DFT results

With MACE-MPA-0 (machine-learned potential), we obtain for Ca2In3 (Fdd2) a volume of 28.6 Å³/atom.
With r²SCAN+D3(BJ), we obtain for rhombohedral Sc₂MgO (R3m) a volume of 17.1 Å³/atom.
With r2SCAN, we obtain for orthorhombic GaCd₂Mg (Cmcm) (remark: doubtful: it relaxed to a cell whose proportions differ from the given one's by over 8%) a volume of 20.5 Å³/atom.
Calculations on monoclinic Cd₂Si₂SbAs₃ (C2) with r2SCAN yield a volume of 25.5 Å³/atom.
Experiment gives AuTa3 (Pm-3n) a volume of 17.78 Å³/atom (diffraction). With EAM (force field), we obtain for A15 AuTa₃ (Pm-3n) a volume of 18.9 Å³/atom.
With PET-OMat-S (machine-learned potential), we obtain for monoclinic AlAg₂Te₃ (Cc) a volume of 31.5 Å³/atom.
With HSE06, we obtain for monoclinic AlInCu₂S₂Se₂ (C2) a volume of 21.7 Å³/atom.
Calculations on hexagonal Sn₂In₃RhSr₃ (P-62m) with r2SCAN yield a volume of 27.6 Å³/atom.
Calculations on tetragonal CuRu₂Ti₃ (P4/mmm) with r2SCAN yield a volume of 14.4 Å³/atom.
With r2SCAN, we obtain for monoclinic Ga₂CuCaSi (C2) a volume of 17.7 Å³/atom.
With HSE06, we obtain for orthorhombic SnNiCoSb (Pmma) a volume of 16.6 Å³/atom.
With MACE-MPA-0 (machine-learned potential), we obtain for monoclinic Ga₂In₂BAs₅ (Cm) a volume of 23.9 Å³/atom.
Calculations on orthorhombic Al₃GaP₂As₂ (Amm2) with r2SCAN yield a volume of 21.6 Å³/atom.
With r2SCAN, we obtain for NaOsO3 (Pnma) a volume of 10.7 Å³/atom.
In experiments on TaTe4 (P4cc), the volume is 28.89 Å³/atom (diffraction). Calculations on tetragonal TaTe₄ (P4/mcc) with PBEsol yield a volume of 28.8 Å³/atom.
Calculations on monoclinic BiInS₂ (Cm) with r²SCAN+rVV10 yield a volume of 26.8 Å³/atom.